Computed values

At the PBEsol level, Ba2ScNbO6 (barium scandium niobium oxide) [P4/mmm, No. 123] (remark: doubtful) shows a conduction-band effective mass of 0.43 m_e. At the r2SCAN level, La3Al [Pm-3m] (on the lattice of La3In) shows a DOS within ~0.2 eV of EF of 1.373 states/eV per atom, a mean Fermi speed of 3.004 10⁵ m/s, an isotropic shear modulus μ (Hill approximation) of 18.12 GPa, a Young's modulus (Voigt–Reuss–Hill average) of 45.74 GPa, an elastic tensor component C11 of 51.78 GPa and an elastic tensor component C12 of 22.19 GPa. According to r2SCAN, AlInC3N6 [R3c, No. 161] has a conduction-band effective mass of 0.95 m_e. According to PBE, YCrO4 [I41/a] (-1% biaxial strain in the (001) plane) has a unit cell dimension a of 4.989 angstrom, a unit-cell edge length c of 11.46 angstrom, a theoretical density of 4.773 g/cm3, an average distance from each atom to its closest neighbor of 1.819 angstrom, a minimum distance from Y to its nearest neighbors of 2.327 angstrom and a longest Y bond length in the first coordination shell of 2.425 angstrom. In experiments on unstrained YCrO4 (I41/a), a = 5, c = 11.259 Å (synchrotron powder XRD). At the PBE0 level, CdSSe4 [Pmn2_1, No. 31] shows a calculated minimum direct band gap of 2.075 eV. At the LAK level, Li2MnV3O8 (lithium manganese vanadium oxide) [R3m, No. 160] shows a magnetic moment of 0.57 Bohr magnetons per atom. At the PBEsol level, t-HfO2 shows an elastic tensor component C11 of 402.4 GPa, an elastic tensor component C12 of 244.9 GPa, an elastic tensor component C13 of 70.79 GPa, an elastic tensor component C33 of 341.4 GPa and an elastic tensor component C44 of 30.21 GPa. At the PBEsol level, ScBiFe2O6 (scandium bismuth iron oxide) [R3, No. 146] (remark: doubtful) shows a conduction-band effective mass of 4.02 m_e. According to PBEsol, MgZnSe2 [R3m] has a hole conductivity effective mass (directional harmonic mean) of 0.306 m_e. At the SevenNet-0 (machine-learned potential) level, NaAlO2 (sodium aluminum oxide) [R3m, No. 160] (at 4.5 GPa) shows a volume of 10.4 Å3/atom. According to PBEsol, an ultrathin sheet of GeSb2SeTe3 (isotropic in-plane strain of +2%) has an average distance from each atom to its closest neighbor of 2.917 angstrom, a thickness excluding van der Waals radii of 10.65 angstrom, a minimum distance from Sb to its nearest neighbors of 2.980 angstrom and a longest Sb bond length in the first coordination shell of 3.152 angstrom. According to PBEsol, In4C3 (indium carbide) [R-3m, No. 166] has a volume of 16.7 Å3/atom.